Calculated properties

Cd$_{3}$Se$_{2}$Te [P3m1, No. 156], +3% (0001) biaxial strain / WC / volume: 31 Å³/atom
MgScCu [I4mm, No. 107] / GGA-PBEsol / volume: 18 Å³/atom
Sc3Pd2Au [P4/mmm] / HSE / volume: 19 Å³/atom
WCo$_{3}$Al$_{2}$ [P4/mmm, No. 123], -0.75% (001) biaxial strain / HSE / volume: 11 Å³/atom
Sr$_{2}$Mg$_{3}$O$_{5}$ [Immm, No. 71], uniaxial strain ∥ [001]: +0.8% / rigid-ion Morse (force field) / volume: 13 Å³/atom
Ti$_{2}$VB$_{2}$ [P4/mbm, No. 127] / HSE / volume: 11 Å³/atom
Au$_{2}$Br$_{3}$Cl [Pm, No. 6], external pressure of 2 GPa / rVV10 / volume: 26 Å³/atom
Mg$_{6}$AgSn [P4/mmm, No. 123] / TPSS / volume: 21 Å³/atom
CdHgSTe [R3m] / Stillinger-Weber (force field) / volume: 29 Å³/atom
HgWO$_{4}$ [C2/c, No. 15] / GGA-PBEsol / volume: 14 Å³/atom [experiment: volume = 13.47 Å³/atom (295 K, diffraction)]
MgRhCuZn [Pmmm, No. 47] / r²SCAN+SOC / volume: 14 Å³/atom
PtPdSi4 [P4/mmm], at 15 GPa / DFT-LDA / volume: 14 Å³/atom
W$_{2}$RuPt [Cmmm, No. 65] / optB88-vdW / volume: 15 Å³/atom
scheelite HfGeO$_{4}$ / GGA-PBEsol / volume: 10 Å³/atom [experiment: volume = 10.34 Å³/atom (diffraction)]
CaNi$_{3}$Al$_{2}$ [P6/mmm, No. 191], external pressure of 4 GPa / LAK / volume: 15 Å³/atom
SnSSe [I212121] / DFT-LDA (remark: doubtful: it relaxed to a cell whose proportions differ from the given one's by over 8%) / volume: 27 Å³/atom
AgPt [P4/nmm], 2 + 2 superlattice / MS-B86bl / volume: 16 Å³/atom
CsRbLi$_{2}$HfSe$_{4}$ [P2, No. 3] / PET-MAD-S 1.6 (machine-learned potential) / volume: 31 Å³/atom
Ca$_{4}$TeSBr$_{2}$ [P2/m, No. 10] / optPBE-vdW / volume: 28 Å³/atom
LaScCo$_{4}$Ni$_{2}$C$_{2}$ [I4/mmm, No. 139] / MS-PBEl / volume: 12 Å³/atom
Ba2AlIn3O8 [P3] / GGA-PBEsol / volume: 18 Å³/atom
YMn2SiP [I4mm] / r²SCAN+rVV10 / volume: 15 Å³/atom
AlGa$_{3}$P$_{2}$Sb$_{2}$ [C2, No. 5] / GGA-PBEsol / volume: 24 Å³/atom
Cu$_{2}$Al [P4/nmm, No. 129] / HSE / volume: 14 Å³/atom
PbCd4SeTe4 [I4/mmm] / HISS / volume: 28 Å³/atom
Zr$_{2}$RuIn [P4/mmm, No. 123], external pressure of 16 GPa / TM / volume: 18 Å³/atom
BaPt2Zn2 [I4/mmm] / r²SCAN / volume: 21 Å³/atom
ZnSe [R3m], +1% biaxial strain in the (0001) plane / LC-ωPBE / volume: 22 Å³/atom [experiment: unstrained ZnSe (F-43m): volume = 22.55 Å³/atom (diffraction)]
SrPdCuGe2 [I-4m2] / revTPSS / volume: 18 Å³/atom
RbScGeBr$_{6}$ [P312, No. 149] / DFT-LDA / volume: 33 Å³/atom
Pb4SeS2Te [C2/m] / r²SCAN / volume: 29 Å³/atom
Mg6S5 [C2/m] / PET-MAD-S 1.6+D3(BJ) (machine-learned potential) / volume: 18 Å³/atom